Compound; Symmetry; Case; Theory; Remark; Average volume per atom [Å³ per atom]; experimental value
SO2 (sulfur dioxide); P2_1; at 3 GPa; LDA; doubtful: it relaxed to a cell whose proportions differ from the given one's by over 8%; 13.1; SO2 (Aea2) at ambient pressure: volume = 18.45 Å³/atom (143 K, diffraction)
AlB2-type tantalum diboride; P6/mmm; +2.4% biaxial strain in the (10-10) plane; BEEF-vdW; -; 9.6; unstrained TaB2 (P6/mmm): volume = 8.90 Å³/atom (diffraction)
InGeBiS; P3m1; -; PET-OMAD-S+D3(BJ) (machine-learned potential); -; 26.8; -
RuPd5; P-62m; -; r2SCAN+rVV10; -; 14.5; -
InAl4Sb5; I-4; -; HSE06; -; 30.4; -
Ca2Sn3O8; C2/m; +2% uniaxial strain along [010]; PBEsol; -; 13.9; -
YRhAgZn; F-43m; -; SevenNet-0 (machine-learned potential); -; 18.5; -
Sr2OI2; Ibam; +2% biaxial strain in the (100) plane; PBEsol; -; 31.0; unstrained Sr2OI2 (Ibam): volume = 31.09 Å³/atom (173 K, diffraction)